Calculated properties

| Compound | Symmetry | Case | experiment | Method | Remark | Result |
|---|---|---|---|---|---|---|
| ZrGa2Al | I-4m2, no. 119 | - | - | hybrid DFT (HSE06) | - | volume 17.3 Å³ per atom |
| ZrNbRu | I4mm, no. 107 | - | - | DFT (r2SCAN) | - | calculated band gap 0.00 eV |
| Ti6InSn | P-6m2 | - | - | DFT-PBEsol | - | calculated band gap 0.00 eV |
| TaNbMn | Imma, no. 74 | - | - | DFT-PBEsol | - | longitudinal speed of sound in a polycrystal 5.073 km/s; transverse speed of sound in a polycrystal 2.369 km/s; elastic Debye temperature 318.4 K |
| barium telluride | Pm-3m, no. 221 | - | - | DFT-PBEsol | - | calculated band gap 0.61 eV |
| Mg4GeSe5 | I4/m, no. 87 | (001) biaxial strain, ε = +1.5% | - | DFT (LDA) | - | calculated smallest direct gap 1.317 eV |
| Ni3Zn3Si | R-3m, no. 166 | - | - | DFT (r2SCAN) | - | resistivity at 300 K 19.5 μΩ cm |
| InGaTe2I2 | P1, no. 1 | - | - | r2SCAN+D3(BJ) | - | volume 37.6 Å³ per atom |
| hcp rhodium metal | P6_3/mmc, no. 194 | - | - | rMS-RPBEl | - | density of states within about 0.2 eV of the Fermi level 1.611 states/eV per atom; mean Fermi velocity 4.142 10⁵ m/s |
| LiNbO3-type ZnTiO3 | R3c | -3% biaxial strain in the (0001) plane | - | rigid-ion Morse (force field) | - | volume 9.7 Å³ per atom |
| HfZr2S2Se4 | P3m1, no. 156 | (0001) biaxial strain, ε = -0.75% | - | HSE06+D3(BJ) | - | calculated band gap 0.66 eV |
| tetragonal potassium azide | I4/mcm, no. 140 | -2% axial strain in the [100] direction | unstrained KN3 (I4/mcm): volume = 16.62 Å³/atom (diffraction) | DFT (r2SCAN) | - | volume 16.2 Å³ per atom |
| Nb3Ru | Immm, no. 71 | - | - | DFT (r2SCAN) | - | volume 16.8 Å³ per atom |
| Sr2BiSbO6 | C2/m, no. 12 | - | - | MACE-MPA-0 (machine-learned potential) | - | shear modulus (Hill average) 43.59 GPa; Young's modulus (Hill average) 116.5 GPa; highest zone-centre vibration of the computed cell 672.9 cm⁻¹; Poisson's ratio (Hill average) 0.336; longitudinal speed of sound in a polycrystal 5.200 km/s; transverse speed of sound in a polycrystal 2.582 km/s |
| Ag2ZnGeTe4 | I-42m, no. 121 | - | - | rev-vdW-DF2 | - | lowest optical phonon at the zone centre (negative if imaginary) 24.28 cm⁻¹ |
| NaLi2BrI2 | I4/mmm, no. 139 | - | - | DFT-PBEsol | - | lowest optical phonon at the zone centre (negative if imaginary) 45.06 cm⁻¹; mean electronic relative permittivity 3.819; long-wavelength refractive index (mean over directions) 1.954; birefringence (extraordinary less ordinary index) -0.021 |
| BaAlSiN3 | P2_1, no. 4 | - | - | HSEsol | - | transverse speed of sound in a polycrystal 4.689 km/s; elastic Debye temperature 667.3 K |
| Ag2GaBTe2Se2 | C2, no. 5 | - | - | PET-OMAD-S+D3(BJ) (machine-learned potential) | - | highest zone-centre vibration of the computed cell 543.2 cm⁻¹; energy of mixing from Ag2GaBSe4 and Ag2GaBTe4 in the I-4 structure 9.969 meV/atom |
| Ti2V3S4Se6 | P3m1, no. 156 | - | - | hybrid DFT (HSE06) | - | net moment 0.21 μB per atom |
| W2IrCo | P4/mmm, no. 123 | at the lattice parameters of W2IrRh | - | DFT (r2SCAN) | - | mean distance to the nearest neighbour 2.711 Å; mean distance from the Co site to its 12 nearest neighbours 2.716 Å |
| Mn3Ga2Al | Cmmm, no. 65 | [010]–[001] shear strain: +3% | - | hybrid DFT (HSE06) | - | net moment 2.04 μB per atom |
| TaNi3 | Pm-3n, no. 223 | - | - | DFT (r2SCAN) | - | density of states within about 0.2 eV of the Fermi level 0.885 states/eV per atom |
| Ba3HfSnPbO9 | P3m1, no. 156 | - | - | MACE-MPA-0+D3(BJ) (machine-learned potential) | - | bulk modulus 138 GPa |
| BeHgMnTe3 | Imm2, no. 44 | - | - | DFT-PBEsol | not the ground state | lowest optical phonon at the zone centre (negative if imaginary) 26.88 cm⁻¹ |